* HfVN2 (hafnium vanadium nitride) in I41/amd: SOGGA (remark: not the ground state) DOS near E_F (about ±0.2 eV) 0.699 states/eV per atom, spin polarisation in the vicinity of the Fermi level 36.06 %, maximum local spin moment 0.733 μ_B
* Mo2Si in P-3m1: DFT (PBEsol) DOS near E_F (about ±0.2 eV) 0.649 states/eV per atom, average band velocity magnitude at E_F 5.578 10⁵ m/s, polarization-averaged intraband plasma energy 6.728 eV, unscreened plasma energy in the basal plane 6.193 eV, free-carrier plasma energy in the c direction 7.686 eV, orientationally averaged ρλ figure of merit 7.185 10⁻¹⁶ Ω m²
* YZr2N3 (yttrium zirconium nitride) in I4/mmm, (001) biaxial strain, ε = -1%: HSE06 hybrid DFT DOS near E_F (about ±0.2 eV) 0.193 states/eV per atom, strain energy 4.429 meV atom⁻¹, mean in-plane stress (negative in compression) -5.857 GPa
* C1 Hf1 N1 Ti1 in P2/m: DFT-LDA DOS near E_F (about ±0.2 eV) 0.301 states/eV per atom
* As1 Ga4 N3 in Pmm2: optB88-vdW DOS near E_F (about ±0.2 eV) 0.090 states/eV per atom
* ScCu4Au in F-43m, on the lattice of ScNi4Au: r2SCAN meta-GGA DOS near E_F (about ±0.2 eV) 0.543 states/eV per atom
* MgLaPt intermetallic in P4/nmm: r2SCAN+SOC DOS near E_F (about ±0.2 eV) 0.635 states/eV per atom
* ZrAuZn intermetallic in P63/mmc: r2SCAN+SOC DOS near E_F (about ±0.2 eV) 0.446 states/eV per atom
* IrRhIn2 in Fm-3m: M06-SX DOS near E_F (about ±0.2 eV) 0.279 states/eV per atom, average band velocity magnitude at E_F 8.288 10⁵ m/s
* C1 N2 Ta2 Ti1 in P3m1, in the unit cell of TiW2CN2: HSE06 hybrid DFT DOS near E_F (about ±0.2 eV) 0.278 states/eV per atom, spin polarisation in the vicinity of the Fermi level 48.70 %, maximum local spin moment 0.392 μ_B
* CoNiO3 (cobalt nickel oxide) in R-3: DFT-LDA DOS near E_F (about ±0.2 eV) 0.582 states/eV per atom, spin polarisation in the vicinity of the Fermi level 40.05 %, maximum local spin moment 0.663 μ_B
* τ-MnAl in P4/mmm, +1% uniaxial strain along [100]: r2SCAN+rVV10 DOS near E_F (about ±0.2 eV) 0.510 states/eV per atom, average band velocity magnitude at E_F 5.306 10⁵ m/s, spin polarisation in the vicinity of the Fermi level -45.76 %, maximum local spin moment 2.849 μ_B, strain energy 0.950 meV atom⁻¹, applied uniaxial stress (σ > 0 for tension) 2.093 GPa; vs observed: unstrained MnAl (τ, P4/mmm): ordered moment = 1.94 μB (for Mn)
* BaNi3Li2 in P6/mmm, on the lattice of BaNi3Zn2: r2SCAN meta-GGA DOS near E_F (about ±0.2 eV) 0.399 states/eV per atom, maximum local spin moment 0.000 μ_B, polarization-averaged intraband plasma energy 2.892 eV, unscreened plasma energy in the basal plane 3.220 eV, free-carrier plasma energy in the c direction 2.084 eV, orientationally averaged ρλ figure of merit 22.62 10⁻¹⁶ Ω m²
* D03 Fe3Ga in Fm-3m: DFT-LDA DOS near E_F (about ±0.2 eV) 0.948 states/eV per atom, average band velocity magnitude at E_F 2.151 10⁵ m/s, spin polarisation in the vicinity of the Fermi level -9.45 %, maximum local spin moment 2.308 μ_B; vs observed: ordered moment = 2.5 μB (for Fe)
* C1 Si3 in C2/m, (001) biaxial strain, ε = +1.5%: GFN1-xTB (tight binding) DOS near E_F (about ±0.2 eV) 0.324 states/eV per atom, strain energy 3.903 meV atom⁻¹, mean in-plane stress (negative in compression) 2.576 GPa
* ZrNbV2N4 in Pmm2: r2SCAN meta-GGA DOS near E_F (about ±0.2 eV) 0.468 states/eV per atom